Computed values

At the r2SCAN level, Bi₆LuMn₅ (space group R-3m, rhombohedral) shows a mass per unit volume of 9.29 g/cc, an energy relative to the most stable decomposition products of 42 meV per atom, an atomization energy per atom of 3.00 eV atom⁻¹ and a density of states at the Fermi energy of 0.29 per eV per atom. At the r2SCAN level, Li₂P₂Zr (space group P-3m1, trigonal) shows a total magnetic moment per atom of 0.0 Bohr magnetons per atom. According to r2SCAN, BaInSn (space group P-6m2, hexagonal) has a cell volume per atom of 35 Å³ per atom. At the r²SCAN+rVV10 level, Ba₂O₄Zr (space group I4/mmm, tetragonal) shows a total magnetic moment per atom of 0.0 Bohr magnetons per atom. According to r2SCAN, LuCoAl (space group P3m1) has an E_f of -0.4 eV atom⁻¹. At the r2SCAN level, CeLu₂O₆W (space group R3, rhombohedral) shows a cell volume per atom of 14 Å³ per atom. At the r²SCAN+U level, BaCoO₆Si₂ (space group Fdd2, orthorhombic) (remark: the magnetic order is undecided) shows a total magnetic moment per atom of 0.3 Bohr magnetons per atom. At the HSE06 level, chalcopyrite ZnSnP2 (space group I-42d) shows a computed bandgap energy of 1.7 eV. Measurements on ZnSnP2 (I-42d) find a band gap of 1.6 eV (chalcopyrite). At the r2SCAN level, MnO2 (space group P-31m) shows a maximum local magnetic moment of 2.41 μB, a magnetization of 0.00 T and an energy of the lowest non-ferromagnetic order relative to the ferromagnetic state of -66.9 meV per magnetic atom. As measured, MnO2 (rutile, P42/mnm) has an ordered moment of 2.34 μB (for Mn, neutron scattering). According to r²SCAN+rVV10, AlCaNi₂O₆ (space group C2, monoclinic) (remark: the magnetic order is undecided) has a total magnetic moment per atom of 0.1 Bohr magnetons per atom. At the r²SCAN+U level, F₅NiTl₃ (space group P4/mmm, tetragonal) shows a maximum local magnetic moment of 1.74 μB, a magnetization of 0.00 T and an energy of the lowest non-ferromagnetic order relative to the ferromagnetic state of -47 meV per magnetic atom. According to r2SCAN, GaOs₂TaW₆ (space group R3m, rhombohedral) has an E_f of -0.1 eV atom⁻¹.